Calculated properties

Calculations on orthorhombic ZnGeN2 in Pna21 with PET-MAD-S 1.6 (machine-learned potential) yield a cell volume per atom of 11.3 Å^3/atom. Experimentally, it has a volume of 11.40 Å³/atom (diffraction).

With DFT-PBEsol, we obtain for the (001) facet of B32 sodium thallide (thickness t = 13.4 Å) an E_vac − EF of 3.04 eV.

Calculations on the (010) surface of TiTaAl4 in Amm2 (7.9 Å film) with DFT-PBEsol (remark: doubtful: it includes the strain energy of another functional's geometry) yield an E_surf of 1.96 J/m2.

With PET-OMat-S (machine-learned potential), we obtain for Pt2GeSi in Pmc21, No. 26 an enthalpy of formation of -0.55 eV per atom.

Calculations on the (100) facet of AgNiIn in I4mm, No. 107 (thickness t = 4.7 Å) with PET-OMat-S (machine-learned potential) yield an E_surf of 1.07 J/m2.

Calculations on the (100) facet of CaAgNiP2 in I-4m2, No. 119 (thickness t = 6.1 Å) with DFT-PBEsol yield an average distance from each atom to its closest neighbor of 2.440 Å, a slab thickness between the outermost nuclei of 4.436 Å and a closest atom–atom distance of 2.217 Å.

With DFT-PBE, we obtain for the (001) facet of Cu2GaAlO4 in Pnnm, No. 58 (thickness t = 4.4 Å) (remark: doubtful: it includes the strain energy of another functional's geometry) an E_surf of 1.15 J/m2.

With DFT-PBEsol, we obtain for the (11-20) facet of InGaMgO4 in R3m, No. 160 (thickness t = 6.7 Å) a calculated VBM–CBM gap of 1.81 eV.

With DFT (LDA), we obtain for the (010) surface of TiNbSi2 in Cmmm (9.0 Å film) (remark: doubtful: it includes the strain energy of another functional's geometry) an E_surf of 1.55 J/m2.

With BLYP, we obtain for the (11-20) facet of titanium aluminide in P-6m2, No. 187 (thickness t = 10.1 Å) a mean density of states in a window of roughly ±0.2 eV centred on EF of 0.894 states/eV per atom.

Calculations on the (010) facet of BaCoMnGe2 in Fdd2, No. 43 (thickness t = 5.3 Å) with DFT-r2SCAN yield a maximum local spin moment of 3.697 Bohr magnetons.

Calculations on the (100) facet of W2MoSi6 in C2/m, No. 12 (thickness t = 7.8 Å) with RPBE (remark: doubtful: it includes the strain energy of another functional's geometry) yield an E_surf of 2.38 J/m2.

With HSE06@PBE, we obtain for MgGe2O5 in Cmcm a calculated VBM–CBM gap of 3.74 eV.

Calculations on SiSn in F-43m, No. 216 with DFT-r2SCAN yield a highest zone-center phonon frequency of the computed cell of 349.9 cm-1.

With PBE+D3(BJ), we obtain for a sheet of 3R-MoS2 in R3m (2 layers) an energy of cleavage of 0.55 J/m2.

Calculations on a lead-on-gallium substitution in Li2AuGa in F-43m, No. 216 (dopant: Pb, 12.5%) with DFT-PBEsol yield a mean density of states in a window of roughly ±0.4 eV centred on EF of 0.302 states/eV per atom.